First-principles data

formula; space group; system; theory; cell volume per atom [Å3/atom]; experiment
VIrCoGa; F-43m; -; DFT-r2SCAN; 13; -
CdBiAsO5; P-1; -; DFT-r2SCAN; 15; -
C26H18Se2; P-1; under 2 GPa; rVV10; 9; C26H18Se2 (P-1) at ambient pressure: volume 11.06 Å³/atom (292 K, diffraction)
ZnSnO3; I4/mcm; -; DFT-HSE06; 12; -
FeNi9Zn2; P4/mmm; under 5 GPa; DFT-PBEsol; 11; -
La2RhPt3Sn4; P-4m2; -; DFT-r2SCAN; 23; -
Hf2AgAs4; P-4m2; -; DFT-r2SCAN; 20; -
UAu2; Cmcm; -; DFT-PBEsol; 21; UAu2 (P-3m1): volume 20.30 Å³/atom (diffraction)
MnP; Pnma; -; DFT-PBEsol; 11; volume 12.34 Å³/atom (diffraction)
rhombohedral HoOF; -; -; SevenNet-0 (machine-learned potential); 13; -
In2Se; Pnnm; -; DFT-r2SCAN; 28; -
SrIn2O4; R-3m; -; HSE06+D3; 16; SrIn2O4 (Pnma): volume 13.10 Å³/atom (diffraction)
coesite (SiO2); -; biaxially strained by +0.8% in the (010) plane; DFT-PBEsol; 12; unstrained SiO2 (C2/c): volume 12.71 Å³/atom (diffraction)
HfS; P63/mmc; -; SevenNet-0 (machine-learned potential); 17; -
Ta2Co3Al; P4/mmm; -; PET-OMat-S (machine-learned potential); 13; -
Pb3HgSSe3; Cm; -; DFT-PBEsol; 28; -
CdSbO2F; P21/m; under uniaxial strain of +2% in the [010] direction; SevenNet-l3i5+D3(BJ) (machine-learned potential); 16; -
CaAl2Te4; I422; -; AM05; 31; -
Ba2Cd2Sb2O; I4/mmm; -; N12; 28; -
Sc4CdCu2Zn; R-3m; -1.5% biaxial strain in the (0001) plane; r²SCAN+D3(BJ)-ATM; 18; -
C6H4Br2O2Se; Pc; under 1 GPa; rVV10; 13; C6H4Br2O2Se (Pc) at ambient pressure: volume 13.96 Å³/atom (120 K, diffraction)
Rb2CdGeSe4; I-4; -; DFT (LDA); 30; -
NbMoAl6; P4/mmm; under uniaxial strain of -1.5% in the [001] direction; mBEEF; 15; -
Sc6Ru3Au2; Immm; -; DFT-r2SCAN; 18; -
CaGe2O5; P-1; +2% biaxial strain in the (010) plane; DFT-HSE06; 12; unstrained CaGe2O5 (P-1): volume 11.35 Å³/atom (diffraction)
Rh3Ir5; I-4m2; -; DFT-PBEsol; 14; -
TiNbMn4; P-3m1; -; SevenNet-0 (machine-learned potential); 13; -
MgTi3Fe4; R-3m; -; SevenNet-0 (machine-learned potential); 13; -
IrHgS4; P2/m; -; SevenNet-0 (machine-learned potential); 20; -
Hg3Zn2S5; I-4m2; -; DFT-HSE06; 23; -
Au4ZrS4; I-42m; -; OFR2; 22; -
Ta2Co3Cu; R-3m; -; DFT-HSE06; 13; -